First-principles data

| Crystal | Space group | System | measured | Method | Remark | Result |
|---|---|---|---|---|---|---|
| Al2RuTi | F-43m, cubic | (111) biaxial strain, ε = +1.5% | - | DFT-PBEsol | - | volume 14.5 Å3/atom |
| V5AuC2 | Immm | - | - | DFT (r2SCAN) | - | E_f -0.43 eV atom⁻¹ |
| AlInPSb | P3m1, trigonal | same cell size and shape as InGaPSb | - | BEEF-vdW | - | Voigt–Reuss–Hill shear modulus 27.72 GPa; Young's modulus (Voigt–Reuss–Hill average) 70.26 GPa; elastic stiffness coefficient c11 90.95 GPa; elastic stiffness coefficient c12 34.64 GPa; elastic stiffness coefficient c13 22.85 GPa; elastic stiffness coefficient c33 110.8 GPa |
| AlCu4Sc5 | P4/mmm, tetragonal | uniaxial strain ∥ [100]: +4.5% | - | SG4 | - | volume 17.4 Å3/atom |
| Co6VTa | Pmm2, orthorhombic | - | - | DFT-PBEsol | - | volume 11.1 Å3/atom |
| wurtzite-stannite ZnCu2GeS4 | Pmn2_1, orthorhombic | uniaxial strain ∥ [010]: -0.8% | unstrained ZnCu2GeS4 (Pmn21): smallest direct gap = 2.38 eV (300 K, electrolyte electroreflectance) | hybrid DFT (HSE06) | - | calculated smallest direct gap 1.845 eV |
| K2CaZrSe4 | P2/m | - | - | hybrid DFT (HSE06) | - | calculated band gap 1.60 eV |
| CsHS | P2_1/m, monoclinic | - | - | DFT (r2SCAN) | - | calculated smallest direct gap 3.666 eV |
| 2H-YCuO2 | P63/mmc | -4.5% biaxial strain in the (0001) plane, other dimensions held | unstrained YCuO2 (phase not stated): optical gap = 3.5 eV | GW (G₀W₀@r²SCAN) | - | calculated band gap 3.57 eV |
| SnHgAg2S3Se | Pc, monoclinic | - | - | WC | doubtful: it includes the strain energy of another functional's geometry | energy relative to the ordered Cm structure 69.03 meV atom⁻¹ |
| Sn5AgSb4 | I4/mmm, tetragonal | - | - | DFT (LDA) | doubtful: it includes the strain energy of another functional's geometry | E_f 0.05 eV atom⁻¹ |
| Ge3Hg3Se5Te | C2/m | - | - | DFT (r2SCAN) | - | density 7.826 g/cm^3; average distance from each atom to its closest neighbor 2.814 Å; lattice parameter a 12.80 Å; b-axis lattice constant 5.763 Å; c-axis lattice parameter 8.124 Å; angle between the a and c axes of the conventional cell 108.1 deg |